Simulation summary

According to GAM, NbZrSi (#46) has an E_f of -0.99 eV per atom.
According to r²SCAN, NiRu2Mo (#187) (at 1.5 GPa) has a density of states N(E) averaged over approximately EF ± 0.2 eV of 1.260 states/eV per atom, a mean magnitude of the group velocity on the Fermi surface of 3.223 10⁵ m/s, an orientationally averaged unscreened plasma frequency of 6.061 eV, a Drude ħω_p (ab-plane component) of 6.359 eV, an ωp ∥ c of 5.416 eV and a directionally averaged resistivity–mean free path product of 5.787 10⁻¹⁶ Ω m².
At the LDA (VWN) level, InAlTi6N2 (#225) shows a density of states N(E) averaged over approximately EF ± 0.4 eV of 1.110 states/eV per atom.
At the HSE level, Zn2CsRbAsP (#12) shows an E_f of -0.49 eV per atom.
At the HLE17 level, Cd3Mg2S4Te (#160) shows a theoretical VBM–CBM gap of 1.19 eV.
At the r²SCAN level, Ti2GaN (P63/mmc) shows a ρ(300 K) of 22.0 micro-ohm cm.
According to BEEF-vdW, InRu2Y3 (#123) has a C33 of 92.74 GPa, a C44 of 40.39 GPa, an isotropic Poisson ratio (VRH) of 0.306, an aggregate compressional wave velocity VP of 4.256 km s⁻¹, a transverse wave speed cT in a polycrystalline solid of 2.252 km s⁻¹ and a θD from the mean sound velocity of 266.0 K.
According to PET-OMat-S (machine-learned potential), PdHfSrAs2 (#119) has a GH of 15.07 GPa, a Young's modulus (Voigt–Reuss–Hill average) of 41.72 GPa, a C11 of 94.99 GPa, a C12 of 55.81 GPa, a C13 of 44.97 GPa and a C33 of 70.28 GPa.
According to GGA-PBEsol, Zn3Ca2Si (#166) has a V/N of 18.5 Å³/atom.
At the r²SCAN level, PuCs2BrCl5 (#8) shows a magnetic moment of 0.44 μB per atom.
At the PBEsol+DMFT level, Zn2RhY3 (#123) shows a long-time d-shell moment in the paramagnet (maximum over sites) of 0.025 μ_B, a largest instantaneous d-shell magnetic moment of 1.194 μ_B and a quasiparticle mass enhancement of 1.016.
According to r²SCAN, ZnMgSe2 (#160) (-3% biaxial strain in the (0001) plane) has a theoretical minimum direct band gap of 2.319 eV.
According to r²SCAN, WN (#221) (+2% biaxial strain in the (001) plane) has a V/N of 11.9 Å³/atom. Experiment gives unstrained WN (P-6m2) a volume of 10.23 Å³/atom (diffraction).
According to mTASK, LiF2 (#2) has a theoretical minimum direct band gap of 3.441 eV.
According to HSE, Ga2CuPSe2 (#119) has an electron effective mass m* of 0.12 m_0.
At the GGA-PBEsol level, IrCuAl2 (Fm-3m) shows a minimum optical phonon frequency ω_min at the Γ point (imaginary modes negative) of 119.6 1/cm, an electron-phonon coupling strength λ of 0.651 and a mean free path of electrons at 300 K of 8.870 nm.
According to GGA-PBEsol, Mn3Mo (Immm) (-2.4% biaxial strain in the (001) plane, other dimensions held) has an average distance from each atom to its closest neighbor of 2.447 Å, a shortest bond length from Mo to its first coordination sphere of 2.447 Å and a longest Mo bond length in the first coordination shell of 2.982 Å.
At the RPA@r2SCAN level, NiSi (#129) shows an E_f of -0.33 eV per atom. In the lab, NiSi (Pnma) shows a formation enthalpy of -20.6 kcal/mol (298 K).
At the HSE level, RbPS3 (Immm) shows a theoretical minimum direct band gap of 2.982 eV.
At the mTASK level, delafossite GaAgO2 (#166) (+3% shear strain between [11-20] and [0001]) shows a theoretical VBM–CBM gap of 1.53 eV. When unstrained GaAgO2 (α, delafossite, R-3m) is measured, the band gap is 2.38 eV.
At the MS0 level, AlGaPSb (#25) (+2% biaxial strain in the (010) plane) (remark: doubtful: the gap is so narrow that the bands may be crossed or inverted) shows a theoretical VBM–CBM gap of 0.12 eV.
According to DFT-LDA, KCsC8N6 (#8) (remark: doubtful: it includes the strain energy of another functional's geometry) has an enthalpy of mixing ΔH_mix from the P-1 end members KC4N3 and CsC4N3 of 2.071 meV per atom.
At the r2SCANh level, Ca2MgSe3 (Immm) shows a theoretical minimum direct band gap of 3.818 eV.
According to HSE, Ga5In2Sb7 (#160) (remark: doubtful: the gap is so narrow that the bands may be inverted) has a hole effective mass (harmonic mean over directions) of 0.071 m_0.